DFT results

| Crystal | Space group | System | Functional | Volume [Å³/atom] | measured |
|---|---|---|---|---|---|
| niobium phosphide | P-6m2 | - | SCAN | 15.9 | - |
| L10 NiPt | P4/mmm | without spin polarization | GGA-PBEsol | 12.7 | - |
| LiMg14FeO16 | P4/mmm | - | GGA-PBEsol | 9.3 | - |
| Pb3Se2Te | Immm | - | PET-MAD-S 1.6 (machine-learned potential) | 31.5 | - |
| Hf2Ti2VN5 | I4/mmm | under 4 GPa pressure | GGA-PBEsol | 10.0 | - |
| In2AlN3 | P3m1 | - | GGA-PBEsol | 13.8 | - |
| Al8P3As5 | Pm | -1.2% uniaxial strain along [001] | GGA-PBEsol | 21.8 | - |
| CoCu | R-3m | - | MEAM (force field) | 11.6 | - |
| BaAl4 | I4/mmm | [001] axis strained uniaxially by +0.75% | r²SCAN | 23.6 | - |
| Pb2SnHfO6 | P4mm | - | GGA-PBE | 14.4 | - |
| Sn2Mo3Ge5 | I-4m2 | - | GGA-PBEsol | 23.0 | - |
| CuAgCr2Ti2S8 | Imm2 | [100] axis strained uniaxially by +2% | CHGNet 0.3.0 (machine-learned potential) | 18.6 | - |
| α-cristobalite silica | - | under 12 GPa pressure | SevenNet-l3i5 (machine-learned potential) | 10.8 | SiO2 (P41212) at ambient pressure: volume 14.11 Å³/atom (10 K, diffraction) |
| HgPbTe2 | P-4m2 | - | GGA-PBE | 42.7 | - |
| w-boron nitride | P63mc | [11-20] axis strained uniaxially by +3% | PET-OMAD-S (machine-learned potential) | 6.0 | unstrained BN (F-43m): volume 5.91 Å³/atom (diffraction) |
| Sr2HfTiO6 | Fm-3m | - | SevenNet-0 (machine-learned potential) | 13.2 | - |
| hexagonal close-packed palladium | - | (10-10) plane strained biaxially by +2% | r²SCAN | 15.3 | unstrained Pd (Fm-3m): volume 14.75 Å³/atom (diffraction) |
| In2GaAlSe6 | P-6m2 | - | DFT-LDA | 23.7 | - |
| Ni2GeTi | Pmmn | - | GGA-PBE | 12.8 | - |
| InGaPAs | R3m | -1% biaxial strain in the (0001) plane | PET-OMat-S (machine-learned potential) | 24.7 | - |
| Pt3IrSi4 | Cm | -1% uniaxial strain along [001] | r²SCAN | 14.8 | - |
| silicon | - | - | r²SCAN | 20.2 | volume 20.02 Å³/atom (diffraction) |
| Ir2B3 | C2/m | [001] axis strained uniaxially by +1.5% | GGA-PBE | 10.2 | - |
| BaSnS2 | P21/c | [010] axis strained uniaxially by +2% | GGA-PBEsol | 28.5 | unstrained BaSnS2 (P21/c): volume 28.57 Å³/atom (diffraction) |
| CaTl2Si2 | P4mm | +1% biaxial strain in the (110) plane | GGA-PBE | 30.4 | - |
| CoNiO3 | R-3 | - | PBE+U | 9.4 | - |
| Zn3S2Se | P3m1 | - | GGA-PBEsol | 20.3 | - |
| Na3TaNb2O9 | Amm2 | - | r²SCAN | 12.6 | - |
| InCuO | Cmme | under 5 GPa pressure | GGA-PBEsol | 14.8 | - |
| Ta5Al2C3 | R-3m | (0001) plane strained biaxially by +2% | r²SCAN | 14.0 | - |
| PbZnSeTe | Fmmm | - | GGA-PBEsol | 27.1 | - |
| ordered Ga0.5Al0.5As | P3m1 | - | GGA-PBE | 23.6 | - |